Simulation summary

At the r2SCAN meta-GGA level, Al2Ta3N (space group P4_132, #213) shows a nearest neighbours (Ta–N) of 2.19 Å and a nearest neighbours (Al–Al) of 2.59 Å.
When Ag2HgI4 (I-4) is measured, the band gap is 2.45 eV (nanostructure, diffuse reflectance). According to HSE06 hybrid DFT, silver tetraiodomercurate (Ag2HgI4) (space group P-42m, #111) has a theoretical least direct gap of 2.03 eV, a theoretical band gap with spin-orbit coupling of 1.74 eV and a theoretical least direct gap with spin-orbit coupling of 1.74 eV.
According to r2SCAN meta-GGA, Zn2Ni2MgLa (space group P-3m1, #164) has a shear modulus of 34.7 GPa, a Young's modulus of 91.7 GPa, a Poisson ratio of 0.32, a density of 6.46 g/cm³, a hydrostatic bulk modulus of 83.9 GPa and a universal anisotropy index of 0.35.
At the r2SCAN meta-GGA level, Pd2Se3 (space group Pbcn, #60) shows an electrons per atom (filled shells, Pd 4d) of 8.9, a band centre from the Fermi level (filled shells, Pd 4d) of -3.59 eV, an electrons per atom (filled shells, Se 4p) of 4.3 and a band centre from the Fermi level (filled shells, Se 4p) of -3.73 eV.